{"compound": "Rb4TeSSe4", "space_group": "No. 8", "method": "SCAN+rVV10", "atomic volume [Å³/atom]": 34}
{"compound": "Co2V", "space_group": "No. 227", "method": "MACE-MPA-0 (machine-learned potential)", "atomic volume [Å³/atom]": 12}
{"compound": "Sr2ZnPBi", "space_group": "No. 36", "system": "8 GPa", "method": "PET-MAD-S 1.6+D3(BJ) (machine-learned potential)", "atomic volume [Å³/atom]": 24}
{"compound": "HfRhIn5", "space_group": "P4/mmm", "method": "PET-OMat-S (machine-learned potential)", "atomic volume [Å³/atom]": 22}
{"compound": "sulfur dioxide", "space_group": "No. 41", "system": "2 GPa", "experimental value": "SO2 (Aea2) at ambient pressure: volume = 18.45 Å³/atom (143 K, diffraction)", "method": "PET-MAD-S 1.6+D3(BJ) (machine-learned potential)", "atomic volume [Å³/atom]": 16}
{"compound": "Zr2TaHfGe2", "space_group": "No. 99", "method": "LAK", "atomic volume [Å³/atom]": 20}
{"compound": "In4AlPSb4", "space_group": "R3m", "method": "DFT-PBEsol", "atomic volume [Å³/atom]": 32}
{"compound": "CuRb5O2Te", "space_group": "No. 123", "method": "OFR2", "atomic volume [Å³/atom]": 32}
{"compound": "Cd3AsCl2Br", "space_group": "No. 6", "method": "MACE-MPA-0 (machine-learned potential)", "atomic volume [Å³/atom]": 35}
{"compound": "WFeNi6", "space_group": "P4/mmm", "system": "at 5 GPa", "method": "DFT-r2SCAN", "atomic volume [Å³/atom]": 11}
{"compound": "lanthanum yttrium oxide", "space_group": "No. 156", "method": "DFT-PBEsol", "atomic volume [Å³/atom]": 15}
{"compound": "In8CoSc2", "space_group": "No. 123", "method": "DFT-HSE06", "atomic volume [Å³/atom]": 22}
{"compound": "Zn4AuAgRh6", "space_group": "No. 139", "method": "DFT-r2SCAN", "atomic volume [Å³/atom]": 14}
{"compound": "cesium uranate", "space_group": "No. 139", "system": "under biaxial strain of +0.75% in the (001) plane", "method": "DFT-PBEsol", "atomic volume [Å³/atom]": 20}
{"compound": "AlGaSSe2", "space_group": "Cc", "method": "PET-OMAD-S (machine-learned potential)", "atomic volume [Å³/atom]": 24}
{"compound": "CuAg6Sn2", "space_group": "P-62m", "method": "DFT-PBEsol", "atomic volume [Å³/atom]": 18}